Calculated properties

| Formula | Space group | Case | Functional | Calculated smallest direct gap [eV] | experiment |
|---|---|---|---|---|---|
| K4SiCN4 | C2/m | - | HSE06 | 2.385 | - |
| alpha-silver gallate | #166 | -1% uniaxial strain along [0001] | B3LYP | 3.906 | unstrained AgGaO2 (Pna21): band gap 2.2 eV (powder) |